First-principles data

With PBE+U, we obtain for Co3InAlO6 (Cm) an a-axis lattice constant of 5.720 Å, a unit-cell edge length b of 3.305 Å, a length of lattice vector c of 13.89 Å and an angle β between the conventional lattice vectors a and c of 97.90 degrees.

With DFT-PBEsol, we obtain for AlCoRuTa (P4mm) (+0.75% biaxial strain in the (001) plane) an a-axis lattice constant of 3.090 Å, a length of lattice vector c of 5.765 Å, a volumetric mass density of 11.10 g/cm^3, a ⟨d_NN⟩ of 2.597 Å, a shortest Co–X distance (X in the first shell) of 2.585 Å and a longest center-to-vertex distance in the Co coordination polyhedron of 3.090 Å.

When unstrained ZnO (P63mc) is measured, a = 3.249, c = 5.206 Å. When unstrained ZnO (zincite, P63mc) is measured, the density is 5.6 g/cm³. Calculations on zincite (ZnO) (-1.6% biaxial strain in the (0001) plane) with DFT-PBEsol yield an a-axis lattice constant of 3.178 Å, a length of lattice vector c of 5.298 Å, a volumetric mass density of 5.832 g/cm^3, a ⟨d_NN⟩ of 1.959 Å, a shortest O–X distance (X in the first shell) of 1.959 Å and a longest center-to-vertex distance in the O coordination polyhedron of 1.963 Å.

With DFT-PBEsol, we obtain for NbHfCN (P-6m2) an a-axis lattice constant of 3.715 Å, a length of lattice vector c of 4.427 Å, a volumetric mass density of 9.331 g/cm^3 and a ⟨d_NN⟩ of 2.145 Å.

With PBE+U, we obtain for CrYBaO₄ (Pnma) an a-axis lattice constant of 6.722 Å, a unit-cell edge length b of 5.761 Å and a length of lattice vector c of 9.994 Å.

Measurements on MnNa3CPO7 (P21/m) find a = 8.99, b = 6.74, c = 5.16 Å (synchrotron powder XRD, on the paper's own axes). Measurements on unstrained MnNa3CPO7 (sidorenkite, P21/m) find a density of 2.9 g/cm³. With DFT-PBEsol, we obtain for MnNa₃CPO₇ (P2₁/m) (-1.6% uniaxial strain along [010]) an a-axis lattice constant of 5.157 Å, a unit-cell edge length b of 6.630 Å, a length of lattice vector c of 9.032 Å, a volumetric mass density of 2.999 g/cm^3, a ⟨d_NN⟩ of 1.694 Å and a shortest Mn–X distance (X in the first shell) of 2.080 Å.

With PBE+D3(BJ), we obtain for ordered GaSe₀.₇₅S₀.₂₅ (P3m1) an a-axis lattice constant of 3.737 Å, a length of lattice vector c of 15.73 Å, a volumetric mass density of 4.781 g/cm^3, a ⟨d_NN⟩ of 2.444 Å, a shortest Ga–X distance (X in the first shell) of 2.394 Å and a longest center-to-vertex distance in the Ga coordination polyhedron of 2.472 Å.

Calculations on Al3PAs2 (P3m1) (-1.2% biaxial strain in the (0001) plane) with DFT-PBEsol yield an a-axis lattice constant of 3.919 Å, a length of lattice vector c of 9.782 Å, a volumetric mass density of 3.340 g/cm^3, a ⟨d_NN⟩ of 2.400 Å, a shortest As–X distance (X in the first shell) of 2.425 Å and a longest center-to-vertex distance in the As coordination polyhedron of 2.455 Å.

Calculations on GeBiSbTe₄ (I-4m2) with DFT-PBEsol yield an a-axis lattice constant of 6.080 Å, a length of lattice vector c of 11.91 Å, a volumetric mass density of 6.889 g/cm^3 and a ⟨d_NN⟩ of 2.990 Å.

With DFT-PBEsol, we obtain for GaCuCd₄O₆ (P2/m) an a-axis lattice constant of 5.553 Å, a unit-cell edge length b of 3.283 Å, a length of lattice vector c of 7.979 Å, a volumetric mass density of 7.770 g/cm^3, a ⟨d_NN⟩ of 2.122 Å and an angle β between the conventional lattice vectors a and c of 93.97 degrees.

Calculations on Co2RhNiP2 (P-62m) (+2% uniaxial strain along [0001]) with DFT-PBE yield an a-axis lattice constant of 5.983 Å, a length of lattice vector c of 6.816 Å, a volumetric mass density of 8.049 g/cm^3, a ⟨d_NN⟩ of 2.267 Å, a shortest Rh–X distance (X in the first shell) of 2.212 Å and a longest center-to-vertex distance in the Rh coordination polyhedron of 2.394 Å.

With DFT-PBEsol, we obtain for PdNi (C2/m) an a-axis lattice constant of 8.757 Å, a unit-cell edge length b of 2.665 Å, a length of lattice vector c of 8.889 Å, a volumetric mass density of 10.85 g/cm^3, a ⟨d_NN⟩ of 2.516 Å and an angle β between the conventional lattice vectors a and c of 103.0 degrees.